* AlBi₃S₆ in No. 36: HSE computed band gap 2.22 eV
* Cu2ZnSiTe4 in I-42m: HSE06+D3 computed band gap 1.17 eV [experiment: band gap = 1.47 eV (stannite, 300 K, direct)]
* Ga₄CdAs₄S in No. 160: r²SCAN computed band gap 0.87 eV
* scheelite zirconium germanate: G0W0 with spin-orbit coupling computed band gap 6.39 eV
* lithium carbodiimide (Li₂CN₂) in No. 139: HSE computed band gap 4.88 eV
* In₄ZnP₄S in No. 160: G0W0 with spin-orbit coupling computed band gap 1.37 eV
* RbHfF5 in Cmce: an optimally tuned hybrid with spin-orbit coupling computed band gap 12.22 eV
* Bi₄P₆Se₁₈ in No. 14: HSE computed band gap 1.94 eV
* LaVN3 in P1: r²SCAN computed band gap 0.88 eV
* FeBi₂O₆ in No. 11: HSE computed band gap 2.15 eV
* ordered Sn₀.₇₅Ge₀.₂₅O₂ in No. 71: DD-r²SCANH with spin-orbit coupling computed band gap 3.99 eV
* AgSbS in Pnma: HSE computed band gap 0.76 eV
* HfPtSn in F-43m: an optimally tuned hybrid with spin-orbit coupling computed band gap 1.12 eV
* barium yttrium oxide (BaY₂O₄) in No. 62: G0W0 with spin-orbit coupling computed band gap 5.48 eV
* SnIn₂Sr₂S₇ in No. 11: DD-r²SCANH with spin-orbit coupling computed band gap 1.88 eV
* BeHg₄Se₅ in No. 82: r²SCAN+rVV10 computed band gap 0.12 eV
* orthoenstatite magnesium metasilicate: HSE computed band gap 6.77 eV [experiment: band gap = 8.8 eV (enstatite, 300 K, normal-incidence specular reflectance)]
* Sn₂Cd₃Ag₄Se₉ in No. 1, no spin: r²SCAN+rVV10 computed band gap 0.00 eV
* neodymium scandate (NdScO₃) in No. 62: PBE0 (remark: 4f levels left out) computed band gap 6.93 eV [experiment: NdScO3 (Pnma): optical gap = 5.52 eV (extrapolated as a direct edge, at an unstated temperature, by spectroscopic ellipsometry, on a film)]
* ZrPtSn in F-43m: DD-r²SCANH with spin-orbit coupling computed band gap 1.27 eV
* LiHoSe2 in R-3m: HSE (remark: 4f levels left out) computed band gap 2.38 eV
* double perovskite NbTmBa₂O₆: HSE (remark: 4f levels left out) computed band gap 4.50 eV
* NbCoO₄ in No. 12: HSE computed band gap 3.37 eV
* Cs₂In₂Te₆O₁₆ in No. 2: DD-r²SCANH with spin-orbit coupling computed band gap 5.59 eV
* Ba3SiO in Pnma: HSE computed band gap 0.67 eV [experiment: band gap = 0.62 eV (orthorhombic inverse perovskite, ceramic, 300 K, diffuse reflectance)]
* IrFeBa₄O₈ in No. 65: HSE computed band gap 1.42 eV
* Pd7Se2 in P21/c: r²SCAN+rVV10 computed band gap 0.00 eV
* AuGaSe2 in Cc: HSE computed band gap 1.68 eV
* B2 ZnLa: r²SCAN+rVV10 computed band gap 0.00 eV [experiment: band gap = 0 eV (B2, a metal, no gap)]
* LiGeTe₂ in No. 2: HSE computed band gap 1.09 eV
* silver diphosphide (AgP₂) in No. 14: r²SCAN computed band gap 0.81 eV
* TiGeTe₄ in No. 36: vdW-DF3-opt2 computed band gap 0.08 eV